Calculated properties

DFT (PBEsol) predicts that SnSi3O8 [C2/m] has a volume of 9 Å³ per atom.

r2SCAN meta-GGA gives akimotoite (MgSiO3) [R-3] (-1.5% biaxial strain in the (0001) plane) a volume of 9 Å³ per atom. Experiment gives unstrained MgSiO3 (R-3) a volume of 8.75 Å³/atom (diffraction).